magnesium monoxide / r2SCAN+U+rVV10, from the elastic constants / vL (polycrystal) 9.88 km s⁻¹ / shear-wave speed in the polycrystal 6.17 km s⁻¹ / Debye characteristic temperature from elastic data 962 K; vs lab value: longitudinal speed of sound = 9.68 km/s (periclase, 298 K, isotropic average from elastic moduli), transverse speed of sound = 6.01 km/s (periclase), Debye temperature = 946 K (periclase, single crystal)
O1 Sr1 Te1 Zn1 (P63mc) / r2SCAN, from the elastic constants / vL (polycrystal) 4.09 km s⁻¹ / shear-wave speed in the polycrystal 2.27 km s⁻¹ / Debye characteristic temperature from elastic data 263 K
Li2Si2O5 (Ccc2) / r2SCAN, from the elastic constants / vL (polycrystal) 7.88 km s⁻¹ / shear-wave speed in the polycrystal 4.62 km s⁻¹ / Debye characteristic temperature from elastic data 678 K
Ba3 O7 Sr4 (Immm) / r2SCAN, from the elastic constants / vL (polycrystal) 5.13 km s⁻¹ / shear-wave speed in the polycrystal 2.90 km s⁻¹ / Debye characteristic temperature from elastic data 360 K
gadolinium hafnate (Fd-3m) / r2SCAN, from the elastic constants / vL (polycrystal) 5.97 km s⁻¹ / shear-wave speed in the polycrystal 3.38 km s⁻¹ / Debye characteristic temperature from elastic data 472 K
Cu3AlSe4 (I-42m) / r2SCAN, from the elastic constants / vL (polycrystal) 4.28 km s⁻¹ / shear-wave speed in the polycrystal 1.80 km s⁻¹ / Debye characteristic temperature from elastic data 218 K
cubic dimagnesium germanide / r2SCAN, from the elastic constants / vL (polycrystal) 6.25 km s⁻¹ / shear-wave speed in the polycrystal 3.99 km s⁻¹ / Debye characteristic temperature from elastic data 469 K; vs lab value: Debye temperature = 488 K (calorimetric, specific heat)
In2 Sn1 Te1 (I-42d) / r2SCAN, from the elastic constants / vL (polycrystal) 3.29 km s⁻¹ / shear-wave speed in the polycrystal 1.77 km s⁻¹ / Debye characteristic temperature from elastic data 175 K
Li5 S4 Y1 (C2/m) / r2SCAN+rVV10, from the elastic constants / vL (polycrystal) 6.33 km s⁻¹ / shear-wave speed in the polycrystal 3.76 km s⁻¹ / Debye characteristic temperature from elastic data 479 K
Mg2 O3 Zn1 (P-3m1) / r2SCAN+rVV10, from the elastic constants / vL (polycrystal) 8.20 km s⁻¹ / shear-wave speed in the polycrystal 4.74 km s⁻¹ / Debye characteristic temperature from elastic data 739 K
ScInN2 (Pmc21) / r2SCAN, from the elastic constants / vL (polycrystal) 6.28 km s⁻¹ / shear-wave speed in the polycrystal 3.03 km s⁻¹ / Debye characteristic temperature from elastic data 410 K
YInTe2 (R-3m) / r2SCAN, from the elastic constants / vL (polycrystal) 3.26 km s⁻¹ / shear-wave speed in the polycrystal 1.92 km s⁻¹ / Debye characteristic temperature from elastic data 192 K